revPBE run on fluorite calcium fluoride finished: speed of sound for longitudinal waves = 6.18 km/s, transverse speed of sound = 3.37 km/s, Debye temperature (Θ_D) = 451 K [experimental value: longitudinal speed of sound 6.674 km/s (fluorite, 295.5 K, Hill average of single-crystal constants, pulse ultrasonic), transverse speed of sound 3760 m/s, Debye temperature 474 K (fluorite, calorimetric)]
optB86b-vdW run on kagome Fe3Sn2 finished: speed of sound for longitudinal waves = 4.78 km/s, transverse speed of sound = 2.68 km/s, Debye temperature (Θ_D) = 353 K
BLYP run on YbFe2O4 (R-3m) finished: speed of sound for longitudinal waves = 5.55 km/s, transverse speed of sound = 2.76 km/s, Debye temperature (Θ_D) = 392 K
PBE run on Heusler LiPd2Ge finished: speed of sound for longitudinal waves = 4.34 km/s, transverse speed of sound = 1.88 km/s, Debye temperature (Θ_D) = 246 K [experimental value: Debye temperature 244 K (from the heat capacity's T³ term, on a polycrystal)]
BEEF-vdW run on K4Si23 clathrate finished: speed of sound for longitudinal waves = 7.66 km/s, transverse speed of sound = 4.68 km/s, Debye temperature (Θ_D) = 562 K [experimental value: Debye temperature 577 K (type-I clathrate)]
vdW-DF-cx run on PdPb2 (I4/mcm) finished: speed of sound for longitudinal waves = 2.95 km/s, transverse speed of sound = 1.32 km/s, Debye temperature (Θ_D) = 155 K [experimental value: Debye temperature 147 K (single crystal, calorimetric, normal-state low-temperature specific heat)]
PBE+D3 run on ZB indium arsenide finished: speed of sound for longitudinal waves = 3.99 km/s, transverse speed of sound = 2.15 km/s, Debye temperature (Θ_D) = 232 K [experimental value: longitudinal speed of sound 4.35 km/s, transverse speed of sound 2.35 km/s, Debye temperature 249 K (sphalerite)]
r2SCAN run on Cr3Ir (Pm-3n) finished: speed of sound for longitudinal waves = 5.32 km/s, transverse speed of sound = 3.11 km/s, Debye temperature (Θ_D) = 434 K [experimental value: Debye temperature 449 K (A15)]